{"compound": "Li4In2GaBi", "space_group": "R-3m", "method": "MACE-MPA-0 (machine-learned potential)", "atomic volume [Å³ per atom]": 20.1}
{"compound": "ordered Ga0.25In0.75N", "space_group": "P3m1", "method": "PET-OMAD-S (machine-learned potential)", "atomic volume [Å³ per atom]": 14.5}
{"compound": "ordered GaAs0.75Sb0.25", "space_group": "Pmm2", "method": "r²SCAN", "atomic volume [Å³ per atom]": 24.2}
{"compound": "AlB3N4", "space_group": "Amm2", "method": "rVV10", "atomic volume [Å³ per atom]": 10.3}
{"compound": "Li2Ag3", "space_group": "I4/mmm", "system": "+0.8% biaxial strain in the (001) plane", "method": "GGA-PBEsol", "atomic volume [Å³ per atom]": 15.5}
{"compound": "Ti2NBr", "space_group": "P-6m2", "system": "-1% biaxial strain in the (0001) plane", "method": "GGA-PBEsol", "atomic volume [Å³ per atom]": 12.9}
{"compound": "18R-ZnS", "system": "started as R3m (form 1)", "method": "GGA-PBE", "atomic volume [Å³ per atom]": 20.2, "experimental value": "ZnS (4-layer polytype, P63mc): volume 19.81 Å³/atom (diffraction)"}
{"compound": "Cu3Bi2PS6", "space_group": "P-3m1", "method": "GGA-PBE", "atomic volume [Å³ per atom]": 18.5}
{"compound": "Hf2Sb2TeSe", "space_group": "P21/m", "system": "at 3 GPa", "method": "CHGNet 0.3.0 (machine-learned potential)", "atomic volume [Å³ per atom]": 24.5}
{"compound": "CdSnO3", "space_group": "C2/m", "system": "-2% biaxial strain in the (001) plane", "method": "GGA-PBE", "atomic volume [Å³ per atom]": 13.7}
{"compound": "hexagonal CdTe", "space_group": "P63mc", "method": "PBE+SOC", "atomic volume [Å³ per atom]": 36.3, "experimental value": "CdTe (F-43m): volume 34.01 Å³/atom (diffraction)"}
{"compound": "WTaAl10", "space_group": "P312", "method": "EAM (force field)", "atomic volume [Å³ per atom]": 16.9}
{"compound": "AuBiH4", "space_group": "Cmmm", "method": "rev-vdW-DF2", "atomic volume [Å³ per atom]": 13.0}
{"compound": "ordered Sn0.125Si0.375Ge0.5", "space_group": "P3m1", "method": "GGA-PBEsol", "atomic volume [Å³ per atom]": 23.0}
{"compound": "Sr2MnFeO6", "space_group": "P4/mmm", "method": "PW91", "atomic volume [Å³ per atom]": 11.5}
{"compound": "ordered WGe0.5Si1.5", "space_group": "Cm", "system": "+1% uniaxial strain along [001]", "method": "r²SCAN", "atomic volume [Å³ per atom]": 13.9}
{"compound": "RbAgCl2", "space_group": "P-3m1", "method": "SevenNet-l3i5 (machine-learned potential)", "atomic volume [Å³ per atom]": 28.9}
{"compound": "Hf3SnO8", "space_group": "Pm-3m", "method": "r²SCAN", "atomic volume [Å³ per atom]": 10.7}
{"compound": "In5Sn7", "space_group": "I4mm", "method": "GGA-PBE", "atomic volume [Å³ per atom]": 31.0}
{"compound": "TbRhSi3", "space_group": "I4mm", "system": "-0.75% biaxial strain in the (001) plane", "method": "CHGNet 0.3.0 (machine-learned potential)", "atomic volume [Å³ per atom]": 17.0}
{"compound": "GaAl2B2N5", "space_group": "R3m", "system": "-3.6% uniaxial strain along [0001]", "method": "GGA-PBE", "atomic volume [Å³ per atom]": 8.8}
{"compound": "FeCo2Pd", "space_group": "Pmm2", "method": "GGA-PBEsol", "atomic volume [Å³ per atom]": 11.8}
{"compound": "SnZnO2", "space_group": "P4mm", "method": "LDA", "atomic volume [Å³ per atom]": 16.1}
{"compound": "CuPt-ordered In0.5Ga0.5As", "method": "LDA", "atomic volume [Å³ per atom]": 25.0}
{"compound": "Ti2TaNbSi8", "space_group": "Pm", "method": "PET-OMat-S (machine-learned potential)", "atomic volume [Å³ per atom]": 14.7}
{"compound": "V10Sn3Si3", "space_group": "P-62m", "system": "-3.6% biaxial strain in the (10-10) plane", "method": "r²SCAN", "atomic volume [Å³ per atom]": 14.4}
{"compound": "VAsBr", "space_group": "P3m1", "system": "+1% uniaxial strain along [1-100]", "method": "PBE+D3(BJ)", "atomic volume [Å³ per atom]": 19.5}
{"compound": "ScGe2SbTe5", "space_group": "P3m1", "method": "rev-vdW-DF2", "atomic volume [Å³ per atom]": 29.2}
{"compound": "InAlS3", "space_group": "R3c", "system": "+1% biaxial strain in the (0001) plane", "method": "GGA-PBEsol", "atomic volume [Å³ per atom]": 19.5}
{"compound": "AlNbO4", "space_group": "Cmmm", "method": "LDA", "atomic volume [Å³ per atom]": 10.1}
{"compound": "MoIr", "space_group": "R-3m", "method": "MACE-MPA-0 (machine-learned potential)", "atomic volume [Å³ per atom]": 15.0, "experimental value": "MoIr (Pmma): volume 14.64 Å³/atom (diffraction)"}
{"compound": "Cd6Se5Te", "space_group": "R3", "system": "-2% uniaxial strain along [0001]", "method": "bond-order (force field)", "atomic volume [Å³ per atom]": 28.3}